W5Si3-type Cr5Si3 | DFT (LDA) | mean atomic volume 11.2 Å3/atom [lab value: volume = 12.18 Å³/atom (diffraction)]
SmNbO4 (samarium niobium oxide) [C2/c] | hybrid DFT (HSE06) (remark: of the electrons alone, at long wavelengths) | refractive index n 2.05 | optical birefringence 0.0996
MnPS3 [C2/m] | HSE06+D3 (remark: D3 may have made this false) | calculated minimum direct band gap 2.95 eV [lab value: band gap = 3.0 eV]
Ca4PrO(BO3)3 [Cm] | r2SCANh (remark: of the electrons alone, at long wavelengths) | refractive index n 1.71 | optical birefringence 0.0300
Ce-Ni compound Ce7Ni3 [P6_3mc] | rev-vdW-DF2 | magnetic moment per atom 0.00 μ_B/atom
Y-Cu compound YCu2 [Imma] | vdW-DF-cx | mean atomic volume 17.3 Å3/atom [lab value: volume = 18.07 Å³/atom (diffraction)]
chalcopyrite ZnSnP2 [I-42d] | optB88-vdW | unit-cell edge length a 5.697 Å | unit-cell parameter c 11.429 Å [lab value: a = 5.651 Å]
K2Si4O9 [P63/m] | vdW-DF3-opt2 | unit-cell edge length a 6.613 Å | unit-cell parameter c 9.582 Å [lab value: a = 6.612, c = 9.51 Å (diffraction)]
AlB2-type MnB2 [P6/mmm] | HSEsol | E_f -0.26 eV/atom [lab value: formation enthalpy = -94.14 kJ/mol (298 K)]
VAu2 [Cmcm] | OFR2 (remark: in its own antiferromagnetic order) | magnetic moment per atom 0.00 μ_B/atom
β-Ge3N4 [P6_3/m] | rev-vdW-DF2 | E_f -0.12 eV/atom [lab value: Ge3N4 (phase not stated): formation enthalpy = -67 kJ/mol (298 K)]
tellurobismuthite (Bi2Te3) | PBE0, Reuss's bound, as under hydrostatic pressure | bulk modulus B_0 12 GPa [lab value: bulk modulus = 37.4 GPa (at room temperature)]